| Crystal | Symmetry | observed | Functional | Cell volume per atom [Å³ per atom] |
|---|---|---|---|---|
| CaNb2O6 | C2/m | CaNb2O6 (Pbcn): volume = 12.41 Å³/atom (diffraction) | MACE-MPA-0 (machine-learned potential) | 14 |